Computed values

PET-MAD, in a cluster expansion on structures that the potential relaxed and DFT didn't run on monoclinic BaSi3P2Se4 (C2), pair: P Se finished: antisite fraction at 1000 K from an MLIP-based cluster expansion = 0.1 %, chemical ordering energy from a cluster expansion fitted to a machine-learning potential = 209 meV per atom
r²SCAN+rVV10 run on monoclinic TcMoNbCsS3 (P2_1/m) finished: net magnetic moment μ = 0.0 μB per atom
DFT-r2SCAN run on orthorhombic Mn6ScGe6 (Immm) finished: formation energy = -0.3 eV atom⁻¹
DFT-r2SCAN run on tetragonal Mg2CuO2Cl2 (I4/mmm) finished: maximum local magnetic moment = 0.50 μB, saturation magnetization = 0.00 T, energy of the lowest non-ferromagnetic order relative to the ferromagnetic state = -89 meV per magnetic atom
DFT-PBE run on orthorhombic U3Si2 (triuranium disilicide) (Pbam) finished: calculated energy band gap = 0.0 eV [observed: U3Si2 (β, D5a, P4/mbm): band gap = 0 eV (metallic, no gap)]
r²SCAN+rVV10 run on orthorhombic RhSr2H5 (Pmn2_1) finished: net magnetic moment μ = 0.0 μB per atom
DFT-r2SCAN run on trigonal CoFe2 (P-3m1) finished: V/N = 11 Å^3/atom
r²SCAN+D3 run on monoclinic GdSI (P2_1/c) finished: V/N = 29 Å^3/atom
r²SCAN+rVV10 run on tetragonal FeLi3Se2I2 (P-4m2) finished: net magnetic moment μ = 0.0 μB per atom
r²SCAN+U run on monoclinic Sc2YCeO6 (P2_1/m) finished: volumetric mass density = 5.42 g/cm3, energy above the lowest-energy combination of other phases = 18 meV per atom
r²SCAN+U run on triclinic Cs3NiO4 (P1) finished: V/N = 24 Å^3/atom
r²SCAN+U run on FeRuF8 (C2/m) finished: volumetric mass density = 3.29 g/cm3, energy above the lowest-energy combination of other phases = 7 meV per atom
DFT-PBE run on orthorhombic NiPrSi2 (Cmcm) finished: volumetric mass density = 6.02 g/cm3, energy above the lowest-energy combination of other phases = -53 meV per atom, electronic DOS g(E_F) = 0.44 per eV per atom
DFT-PBE run on cubic CoMg2H7 (Fm-3m) finished: formation energy = -0.1 eV atom⁻¹
DFT-r2SCAN run on trigonal MnK2BH6 (P-3m1) finished: volumetric mass density = 2.31 g/cm3, energy above the lowest-energy combination of other phases = 221 meV per atom, cohesive energy of the solid = 2.64 eV atom⁻¹
DFT-r2SCAN run on cubic MoTlCs2F6 (Fm-3m) finished: V/N = 21 Å^3/atom [observed: volume = 20.72 Å³/atom (diffraction)]
DFT-r2SCAN run on Co8P (Cmmm) finished: V/N = 11 Å^3/atom
DFT-r2SCAN run on hexagonal WTiP2 (P6_3/mmc) finished: volumetric mass density = 8.26 g/cm3, energy above the lowest-energy combination of other phases = -6 meV per atom, cohesive energy of the solid = 5.73 eV atom⁻¹, electronic DOS g(E_F) = 0.43 per eV per atom
DFT-r2SCAN run on Cs2Rb2Al3F13 (P4/mmm) finished: V/N = 15 Å^3/atom
DFT-PBE run on triclinic TiCa4N4 (P-1) finished: net magnetic moment μ = 0.0 μB per atom
G0W0 with spin-orbit coupling run on rhombohedral Hf2LaNaO6 (R3) finished: calculated energy band gap = 6.4 eV
r²SCAN+rVV10 run on CdI2-type titanium(II) chloride (P-3m1) finished: maximum local magnetic moment = 1.40 μB, saturation magnetization = 0.00 T
DFT-PBE run on tetragonal MoIrO4 (P-42_1m) finished: V/N = 11 Å^3/atom
r²SCAN+rVV10 run on trigonal MoVSeS3 (P3m1) finished: V/N = 19 Å^3/atom